{"formula": "rhombohedral Ti-Nb-Co-Cu compound TiNb₃Co₇Cu", "sg": "No. 160", "xc": "DFT-PBEsol", "cell volume per atom [A^3/atom]": 12.2}
{"formula": "trigonal Co-Al-Sn compound Co₂AlSn₂", "sg": "No. 164", "xc": "DFT-PBEsol", "remark": "without LO-TO splitting", "ω_max(Γ) [cm⁻¹]": 303}
{"formula": "MgGeO3", "sg": "Pbca", "case": "-2.25% biaxial strain in the (001) plane", "xc": "PET-OMAD-S (machine-learned potential)", "remark": "without LO-TO splitting", "ω_max(Γ) [cm⁻¹]": 903, "measured": "unstrained MgGeO3 (Pbca): highest zone-centre phonon = 903 cm⁻¹ (powder, micro-Raman spectroscopy)"}
{"formula": "monoclinic tantalum platinum selenide TaPt₄Se₁₀", "sg": "No. 12", "xc": "MVS", "density of states within about 0.4 eV of the Fermi energy [states/eV per atom]": 0.342}
{"formula": "double perovskite Sr₂AlTaO₆", "sg": "No. 225", "case": "[110] axis strained by +2%, remaining dimensions unchanged", "xc": "hybrid DFT (HSE06)", "theoretical direct band gap [eV]": 4.698, "median of the energy distribution of optical transitions [eV]": 10.46}
{"formula": "tetragonal Sc₄Bi₂SeS", "sg": "No. 119", "case": "in the In₄Bi₂SeS lattice", "xc": "r2SCAN+D3(BJ)", "density of states within about 0.2 eV of the Fermi energy [states/eV per atom]": 0.640}
{"formula": "tetragonal Li₂ZnSiS₄", "sg": "No. 82", "xc": "DFT (LDA)", "remark": "doubtful: it includes the strain energy of another functional's geometry", "enthalpy of formation [eV atom⁻¹]": -1.12}
{"formula": "monoclinic Mg-Ag-Au-Hg compound Mg₂AgAu₃Hg₁₀", "sg": "No. 8", "case": "in the Mg₂AgAu₃Zn₁₀ lattice", "xc": "hybrid DFT (HSE06)", "theoretical bandgap [eV]": 0.00}